Calculated properties

Bi1 Pd2 S6 Zr1 [Pm] was studied in r2SCAN+rVV10, where its average volume per atom equals 21.5 Å³ per atom.
Ni4 P3 Ti2 [P-3m1] was studied in r2SCAN+rVV10, where its average volume per atom equals 12.4 Å³ per atom.
Sb2B4O8(C2O4) [P21/c] was studied in r2SCAN+rVV10, where its average volume per atom equals 13.3 Å³ per atom.
Within r²SCAN, B2 Mg5 [R-3m] is found to have an average volume per atom of 17.4 Å³ per atom.
Within r2SCAN+rVV10, RbNaHfTeO6 [F-43m] is found to have an average volume per atom of 12.7 Å³ per atom.
Hf1 Ni3 O5 [P3] was studied in r2SCAN+U, where its average volume per atom equals 10.4 Å³ per atom.
Cr6 Pt1 [C2/m] was studied in r²SCAN, where its average volume per atom equals 14.9 Å³ per atom.
Within r²SCAN, Mn6UO12 [P-1] is found to have an average volume per atom of 11.4 Å³ per atom.
Within r2SCAN+rVV10, In1 Se1 [C2/m] is found to have an average volume per atom of 33.4 Å³ per atom.
Within PBEsol, Mn1 Nb3 [Pm-3n] is found to have an average volume per atom of 16.0 Å³ per atom.
Within r²SCAN, Fe2 Li1 Nb1 P2 [Pmma] is found to have an average volume per atom of 13.3 Å³ per atom.
Ag2 O5 S2 [P1] was studied in r2SCAN+rVV10, where its average volume per atom equals 13.8 Å³ per atom.
Within r²SCAN, Na5Hf3Ti4Te14 [R-3m] is found to have an average volume per atom of 28.4 Å³ per atom.
Within r²SCAN, Ir1 P1 Sb1 [P2_12_12] is found to have an average volume per atom of 18.7 Å³ per atom.
Ge1 Pd1 S6 Sb2 [C2/m] was studied in r2SCAN+rVV10, where its average volume per atom equals 23.2 Å³ per atom.
Within r²SCAN, B1 Pd5 [P2_1/c] is found to have an average volume per atom of 13.8 Å³ per atom.
BaSO4 [I41/amd] was studied in r²SCAN, where its average volume per atom equals 14.4 Å³ per atom. Experimentally, BaSO4 (Pnma) has a volume of 14.44 Å³/atom (293 K, diffraction).
TiAs [Fm-3m] was studied in r2SCAN+rVV10, where its average volume per atom equals 17.2 Å³ per atom.
Sc1 Si1 [Pmma] was studied in r²SCAN, where its average volume per atom equals 19.0 Å³ per atom.
Within PBEsol, Ge1 La2 Rh3 [R-3m] is found to have an average volume per atom of 18.4 Å³ per atom.
FeCo2Al4 [R-3m] was studied in r²SCAN, where its average volume per atom equals 13.0 Å³ per atom.
Ag3 Al2 La3 [Pmmm] was studied in r²SCAN, where its average volume per atom equals 25.3 Å³ per atom.
Within r²SCAN, C1 Ru7 [R-3m] is found to have an average volume per atom of 12.8 Å³ per atom.
Within r2SCAN+rVV10, Bi1 Co1 S5 Y1 [P-1] is found to have an average volume per atom of 20.1 Å³ per atom.
Within r2SCAN+rVV10, Bi1 F5 Sn1 [P2_1/c] is found to have an average volume per atom of 15.0 Å³ per atom.
Cd1 Hg1 Mn2 [P4/mmm] was studied in r²SCAN, where its average volume per atom equals 18.1 Å³ per atom.
Within r²SCAN, Mn1 Mo2 Y1 [P4/nmm] is found to have an average volume per atom of 18.6 Å³ per atom.
Within r²SCAN, Mn2Ti3N5 [C2/m] is found to have an average volume per atom of 9.9 Å³ per atom.
Nd2 O10 Tb4 [P-1] was studied in r²SCAN, where its average volume per atom equals 14.2 Å³ per atom.
Within r²SCAN, Mo2Mn2ZnAl2B2 [Cmmm] is found to have an average volume per atom of 12.3 Å³ per atom.
N2 Rh1 Sr1 [P4/mmm] was studied in r²SCAN, where its average volume per atom equals 17.6 Å³ per atom.
Within r²SCAN, zinc-blende CuCl [F-43m] is found to have an average volume per atom of 19.2 Å³ per atom. In experiments on it, the volume is 19.90 Å³/atom (diffraction).